With PET-OMat-S (machine-learned potential), we obtain for orthorhombic TiNiPt2Ga2 in Amm2, no. 38 a formation energy per atom of -0.56 eV per atom.
Calculations on cubic TiRhNi4 in F-43m, no. 216 with RPA@r2SCAN yield a formation energy per atom of -0.27 eV per atom.
Calculations on MoSi2-type Au2Al in I4/mmm, no. 139 with GGA-PBEsol yield an atomic volume of 16.1 A^3/atom.
Calculations on tetragonal NiPtAuZn in P4/mmm, no. 123 (2 + 2 superlattice) with WC yield a net magnetic moment μ of 0.08 Bohr magnetons per atom.
Calculations on PdNiSi in P4/nmm with HSE yield an atomic volume of 12.5 A^3/atom.
With r2SCAN+rVV10, we obtain for rhombohedral TaRhCuNi3 in R3m, no. 160 (remark: doubtful: it includes the strain energy of another functional's geometry) a formation energy per atom of -0.25 eV per atom.
With r²SCAN, we obtain for monoclinic Ta2Nb5V5 in P2/c, no. 13 (2 + 2 superlattice) a calculated band gap of 0.00 eV.
Calculations on tetragonal NbAu3Zn2 in P4/mmm, no. 123 with DFT-LDA yield an electronic density of states near the Fermi level (within about 0.4 eV) of 0.431 states/eV per atom.
With SevenNet-0 (machine-learned potential), we obtain for hexagonal Ti5Cr in P-62m, no. 189 (remark: doubtful: it relaxed to a cell whose proportions differ from the given one's by over 8%) a formation energy per atom of 0.01 eV per atom.
With PBEsol+D3, we obtain for tetragonal Rb2CuAuC4 in P4/mmm, no. 123 (2 + 2 superlattice) an atomic volume of 24.5 A^3/atom.
Measurements on TiGe2 (Fddd) find a = 8.611, b = 5.031, c = 8.789 Å (powder XRD, on the paper's own axes) and a density of 6.69 g/cm³ (TiSi2 type, X-ray). With r²SCAN, we obtain for C54 TiGe2 an a-axis length of 5.044 Å, a length of lattice vector b of 8.623 Å, a lattice constant c of 8.737 Å, a volumetric mass density of 6.752 g/cm3, a mean nearest-neighbour (NN) spacing of 2.618 Å and a Ti–neighbour distance averaged over the 10 closest atoms of 2.783 Å.
Calculations on Pt2Cu3Ag3 in R-3m (1 + 1 superlattice) with vdW-DF2 (remark: doubtful: it includes the strain energy of another functional's geometry) yield a formation energy per atom of 0.11 eV per atom.